Calculated properties

r2SCAN+rVV10 predicts that Na2SbAsSe4 (space group C2, #5) has an E_form of -0.69 eV/atom.
r²SCAN gives HfTcN (space group P4/nmm, #129) an E_form of -1.32 eV/atom.
r²SCAN gives Hf6TlBi (space group Fm-3m) an E_form of -0.03 eV/atom.
r²SCAN predicts that Rh2CdIn (space group Fm-3m) has an E_form of -0.39 eV/atom.
r²SCAN predicts that LiTi2Ru3 (space group P-3m1, #164) has an E_form of -0.40 eV/atom.
r²SCAN predicts that CaAc2HfS6 (space group P21/c, #14) has an E_form of -2.33 eV/atom.
GGA-PBEsol predicts that Pd6Ga2C (space group Fm-3m, #225) has an E_form of -0.26 eV/atom.
r2SCAN+U predicts that cesium manganese iodide (CsMnI3) (space group P63/mmc, #194) has an E_form of -1.26 eV/atom.
r2SCAN+rVV10 gives cesium magnesium bromide (CsMgBr3) (space group Pm-3m, #221) an E_form of -1.88 eV/atom.
GGA-PBE predicts that CsSn2Ta3O10 (space group Amm2, #38) has an E_form of -2.35 eV/atom.
r2SCAN+rVV10 gives Ag2MnHfS4 (space group Pm) an E_form of -0.96 eV/atom.
r2SCAN+rVV10 gives NbNBr2 (space group Imm2) an E_form of -0.77 eV/atom.
r2SCAN+U gives Cs2CoO3 (space group Cmcm, #63) an E_form of -1.38 eV/atom.
r²SCAN predicts that YScS2 (space group P63/mmc, #194) has an E_form of -2.18 eV/atom.
HSE06 gives Li5SbO5 (space group C2/m, #12) an E_form of -1.92 eV/atom.
r²SCAN gives AuPb (space group P63/mmc) an E_form of -0.11 eV/atom.
r²SCAN predicts that IrGa3 (space group P63/mmc) has an E_form of -0.29 eV/atom. When IrGa3 (P42/mnm) is measured, the formation enthalpy is -165 kJ/mol (298 K, direct synthesis calorimetry).
r²SCAN gives Ba2TiPoO6 (space group Fm-3m, #225) an E_form of -2.66 eV/atom.
r²SCAN predicts that Bi2SeS2 (space group P3m1, #156) has an E_form of -0.42 eV/atom.
r²SCAN gives Sr4SnW2O12 (space group R-3, #148) an E_form of -2.80 eV/atom.
r2SCAN+rVV10 predicts that BaAg2GeAs (space group I4mm, #107) has an E_form of -0.52 eV/atom.
HSE06 predicts that KMgBi (space group P4/nmm, #129) has an E_form of -0.18 eV/atom.
r²SCAN gives Li2PdH2 (space group I4/mmm, #139) an E_form of -0.46 eV/atom.
r2SCAN+rVV10 gives K2LiCuTe2 (space group P-4m2) an E_form of -0.94 eV/atom.
r²SCAN predicts that Ti2AlO (space group R-3m) has an E_form of -1.50 eV/atom.
r²SCAN gives SiH (space group Pnma, #62) an E_form of 0.04 eV/atom.
r²SCAN gives fluorite-type niobium dihydride an E_form of -0.27 eV/atom.
r2SCAN+rVV10 gives Na2BeI4 (space group P21, #4) an E_form of -1.08 eV/atom.
r²SCAN gives CaLa2O3Te (space group C2/m, #12) an E_form of -3.22 eV/atom.
r2SCAN+rVV10 predicts that BeAlF5 (space group Cmc21) has an E_form of -3.73 eV/atom.
r²SCAN predicts that CsLiHfSe3 (space group Cmcm, #63) has an E_form of -1.57 eV/atom.
r²SCAN predicts that ScVNi6 (space group P63/mmc, #194) has an E_form of -0.30 eV/atom.